With GGA-PBEsol, we obtain for orthorhombic Zn4AuHf in Cmmm a density of states within about 0.4 eV of the Fermi level of 0.349 states/eV per atom.
Calculations on the (101) facet of tetragonal La4Ba2As3N2 in I4/mmm (thickness t = 9.5 Å) with vdW-DF3-opt2 (remark: doubtful: it includes the strain energy of another functional's geometry) yield a surface energy of 0.8 J/m².
With GGA-PBEsol, we obtain for the (11-20) facet of hexagonal VNbLi2Se4 in P-6m2 (thickness t = 5.1 Å) a work function of 4.6 eV.
In the lab, ZnSe (F-43m) shows a volume of 22.55 Å³/atom (diffraction). With PET-OMat-S+D3(BJ) (machine-learned potential), we obtain for rhombohedral zinc selenide (ZnSe) in R3m a volume of 23 Å³ per atom.
Calculations on the (11-20) surface of HfZrB4 in P6/mmm (9.4 Å film) with r2SCAN+SOC yield a density of states within about 0.2 eV of the Fermi level of 0.410 states/eV per atom.
Calculations on a Bi dopant on a Mg site (site 2 of 2) in trigonal magnesium orthosilicate (Mg2SiO4) in P-3m1 (1-in-12 replacement) with HSE yield a lattice constant c of 4.851 Å, a mean distance from the doped site to its 6 nearest neighbours of 2.425 Å and a change in volume per atom of 6.896 %.
Calculations on an As dopant on a Si site (5-fold site) in orthorhombic Al4Ba2Si3Ge in C222 (1-in-9 replacement) with GGA-PBEsol yield a substitution energy of -0.2 eV.
Calculations on monoclinic Al2Ga2InSb5 in Cm with HSE yield a lattice constant a of 14.61 Å, a lattice constant b of 4.406 Å, a lattice constant c of 10.79 Å, a density of 5.037 g/cm³, a mean distance to the nearest neighbour of 2.677 Å and a β of the conventional cell of 119.5 °.
With GGA-PBEsol, we obtain for the (0001) facet of hexagonal Au3V in P63/mmc (thickness t = 9.2 Å) (remark: not the ground state) a magnetic moment of 0.7 μB per atom.
Calculations on orthorhombic Cu2Co4NbTi3 in Amm2 with HSE yield a density of states within about 0.4 eV of the Fermi level of 0.400 states/eV per atom.
Calculations on the (001) surface of Y2GeAs in Cmcm (4.0 Å film) with GGA-PBEsol yield a density of states within about 0.2 eV of the Fermi level of 0.477 states/eV per atom.
Calculations on the (101) facet of tetragonal Al5Ni2Co2Rh in P4/mmm (thickness t = 5.6 Å) with r²SCAN (remark: doubtful) yield a surface energy of 2.5 J/m².